First-principles data

CaCo2As2 [I4/mmm]; r2SCAN; lattice parameter a 4.009 Å; cell length c 10.10 Å; vs experiment: c = 10.273 Å (ThCr2Si2-type collapsed tetragonal, x-ray diffraction)
beta-OsP<sub>4</sub>; r2SCAN; lattice parameter a 4.735 Å; unit-cell edge length b 7.176 Å; cell length c 7.567 Å; calculated density 6.659 g/cm³; average nearest-neighbor distance ⟨d<sub>NN</sub>⟩ 2.212 Å; smallest interatomic separation 2.158 Å; vs experiment: density = 6.73 g/cm³ (h (triclinic), 298 K, X-ray density)
brownmillerite-type Al<sub>2</sub>Ca<sub>2</sub>O<sub>5</sub>, point defect Sr<sub>Ca</sub>, site fraction 1/8; r2SCAN; lattice parameter a 14.47 Å; unit-cell edge length b 5.417 Å; cell length c 5.249 Å; average bond length at the dopant site (7 nearest neighbors) 2.514 Å; volumetric strain based on volume per atom 1.321 %
β-W-type InNb<sub>3</sub>, point defect Ni<sub>In</sub>, site fraction 1/8; r2SCAN; lattice parameter a 5.279 Å; average bond length at the dopant site (12 nearest neighbors) 2.866 Å; volumetric strain based on volume per atom -1.567 %